How well do first-principles methods describe spodiosite-type Ca2CrO4Cl?

Volume. Calculations give 15.17 Å³/atom with r2SCAN+U. In the lab it is 15.31 Å³/atom (diffraction).